First-principles data

When Pd (palladium) (at 8 GPa) is calculated with EAM (force field), the atomic volume is 14.2 Å^3/atom. In the lab, Pd (Fm-3m) at ambient pressure shows a volume of 14.71 Å³/atom (diffraction).

When AlB2-type niobium diboride (at 4 GPa) is calculated with LAK, the density of electronic states g(E) within roughly 0.2 eV on either side of the Fermi level is 0.333 states/eV per atom and the average v_F is 8.575 10⁵ m/s.

When Al₆WZr [P4/mmm] is calculated with EAM (force field) (remark: doubtful: it relaxed to a cell whose proportions differ from the given one's by over 8%), the bulk elastic modulus is 84 GPa.

We ran DFT (PBE) on Cs2AgBiBr6 [Fm-3m] and found that its atomic volume is 38.1 Å^3/atom.